- Nb2Ga5 (P4/mbm): r²SCAN mean atomic volume 17.0 Å3/atom
- TmMnO3 (Pnma): r²SCAN+U mean atomic volume 11.0 Å3/atom
- In4Zn7CdAg4Te16 (I-4): HSEsol mean atomic volume 30.6 Å3/atom
- BaMnCuAs2 (I-4m2): r²SCAN mean atomic volume 22.1 Å3/atom
- Ga5CuTe8 (P-42m): r²SCAN mean atomic volume 30.4 Å3/atom
- NbSnO4 (C2/c): r²SCAN mean atomic volume 12.8 Å3/atom
- Be36C36PN71 (Fmm2): r²SCAN mean atomic volume 9.6 Å3/atom
- Zr4BN3 (Pm-3m), no spin: r²SCAN mean atomic volume 12.6 Å3/atom
- V3Sb4 (C2/m): GGA-PBEsol mean atomic volume 19.8 Å3/atom
- scandium (Fm-3m): r²SCAN+rVV10 mean atomic volume 25.3 Å3/atom [measured: volume = 23.41 Å³/atom (diffraction)]
- PtSb15Si16Te48 (P1): r²SCAN+rVV10 mean atomic volume 32.1 Å3/atom
- SnTa (P213): r²SCAN mean atomic volume 19.9 Å3/atom
- Au4Pr3Si4 (Immm): r²SCAN mean atomic volume 21.0 Å3/atom
- Rh4MgLa2Ge3 (P-4m2): r²SCAN mean atomic volume 18.8 Å3/atom
- Sr5Si2N6 (C2/c): HSE mean atomic volume 16.5 Å3/atom
- HfTaAlC (P63mc): r²SCAN mean atomic volume 15.3 Å3/atom
- Y2SiTe (I41/amd): r²SCAN mean atomic volume 27.5 Å3/atom
- Al3Fe2Si (Fd-3m): r²SCAN mean atomic volume 12.9 Å3/atom
- half-Heusler PbNiHf, spin polarization neglected: r²SCAN mean atomic volume 19.5 Å3/atom
- Ce2OsSi (R3m): r²SCAN mean atomic volume 20.6 Å3/atom
- hexagonal close-packed molybdenum: r²SCAN mean atomic volume 16.0 Å3/atom [measured: Mo (Im-3m): volume = 15.59 Å³/atom (diffraction)]
- Zn5Au3Sr2 (Ibam): r²SCAN mean atomic volume 20.9 Å3/atom
- Ag8Cd3HfGe4Te12Se4 (Cm): r²SCAN+rVV10 mean atomic volume 30.4 Å3/atom
- Hf5NiSb3 (P63/mcm): r²SCAN mean atomic volume 20.0 Å3/atom
- Mo3TlTe3 (P63/m): r²SCAN+rVV10 mean atomic volume 25.8 Å3/atom [measured: volume = 25.20 Å³/atom (diffraction)]
- Al3ZnCa (I4mm): r²SCAN mean atomic volume 19.7 Å3/atom
- ordered Ga0.5Al0.5N (Pna21): HSE mean atomic volume 10.9 Å3/atom
- β-strontium bromide: r²SCAN mean atomic volume 33.8 Å3/atom [measured: SrBr2 (P4/n): volume = 32.22 Å³/atom (diffraction)]
- Sb14Te13S8 (R-3): r²SCAN+rVV10 mean atomic volume 29.8 Å3/atom
- Zr2HfN4 (Pnma): r²SCAN mean atomic volume 12.3 Å3/atom
- CoFeGe4 (P4/nmm): r²SCAN mean atomic volume 15.8 Å3/atom
- BiRhCa (Pnma), spin polarization neglected: r²SCAN mean atomic volume 23.2 Å3/atom